Computed values

formula & symmetry & system & measured & theory & remark & result \\
\hline
tetragonal Ni-Ru-Cu-Al compound Ni2RuCuAl2 & P-4m2 & under 10 GPa pressure & - & TPSS & - & density of states within about 0.2 eV of the Fermi level 0.766 states/eV per atom \\
NaSbSeTe & - & nanosheet, εxx = +2.4%, other strain components zero, x ∥ shortest lattice vector & - & PW91 & - & theoretical smallest direct gap 0.478 eV \\
hexagonal Mo2S3Se & P-6m2 & ordering with P-6m2 symmetry, 20% of pairs unlike & - & PBE+D3(BJ) & - & volume 17.8 Å³/atom \\
tetragonal GST124 & I-4m2 & - & GeSb2Te4 (stable, layered, R-3m): density 6.467 g/cm³ (calculated from lattice parameters) & GGA-PBE & - & density 6.052 g/cm³; mean distance to the nearest neighbour 3.027 Å; lattice constant a 6.115 Å; lattice constant c 12.13 Å; mean distance from the Sb site to its 6 nearest neighbours 3.064 Å \\
tetragonal barium indium silicide (BaIn4Si3) & P4/mmm & - & - & LDA & - & density of states within about 0.2 eV of the Fermi level 0.468 states/eV per atom \\
PbFCl-type samarium oxychloride & - & biaxial ε∥ = -0.8%, (110) plane & unstrained SmOCl (P4/nmm): volume 17.76 Å³/atom (diffraction) & PET-OMat-S (machine-learned potential) & - & volume 18.0 Å³/atom \\
trigonal hafnium zirconium tantalum nitride (Hf2Zr3TaN6) & P3m1 & - & - & GGA-PBE & - & theoretical band gap 0.00 eV \\
monoclinic titanium sulfide (Ti5S8) & C2/m & biaxial ε∥ = -1.2%, (001) plane & - & r²SCAN & - & lattice constant a 11.40 Å; lattice constant b 6.799 Å; lattice constant c 8.220 Å; density 3.555 g/cm³; mean distance to the nearest neighbour 2.414 Å; shortest distance from S to its first shell of neighbours 2.376 Å \\
monoclinic Nb-W-Mo compound NbWMo2 & P2/m & biaxial ε∥ = +1%, (001) plane & - & GGA-PBE & - & density of states within about 0.2 eV of the Fermi level 0.473 states/eV per atom; mean Fermi velocity 7.051 10⁵ m/s; energy relative to the unstrained cell 3.825 meV/atom; mean in-plane stress, positive in tension 3.721 GPa \\
trigonal CdSiNSb & P3m1 & [1-100] axis strained by +1.5%, remaining dimensions unchanged & - & MACE-MPA-0 (machine-learned potential) & - & energy relative to the unstrained cell 1.497 meV/atom; uniaxial stress, positive in tension 1.449 GPa \\
trigonal WMoS2Se2 & P3m1 & under 0.5 GPa pressure & - & PBE+D3(BJ) & - & hole mass (harmonic mean over directions) 0.768 m_e \\
tetragonal tantalum niobium carbide (TaNbC2) & P4/mmm & - & - & PET-OMAD-S (machine-learned potential) & - & shear modulus (Hill average) 142.4 GPa; Young's modulus (Hill average) 367.1 GPa; elastic constant C11 471.3 GPa; elastic constant C12 264.6 GPa; elastic constant C13 132.9 GPa; elastic constant C33 602.9 GPa \\
TaAs & P-6m2 & -3% biaxial strain in the (0001) plane & - & GGA-PBE & - & volume 17.0 Å³/atom \\
tetragonal zirconia & P4_2/nmc & -3.6% biaxial strain parallel to (110), zero out-of-plane strain & unstrained ZrO2 (tetragonal, P42/nmc): static permittivity 26 (ceramic, 298 K, at 100 kHz) & GGA-PBE & - & static dielectric constant 35.3 \\
tetragonal Ru-Pt-Ag-Al compound Ru2PtAgAl & I4mm & fixed Ru2PtCuAl cell & - & GGA-PBEsol & - & density of states within about 0.2 eV of the Fermi level 0.901 states/eV per atom \\
monoclinic Sn2Pb2SeTe3 & Pm & - & - & r²SCAN & doubtful: it includes the strain energy of another functional's geometry & formation energy -0.39 eV/atom \\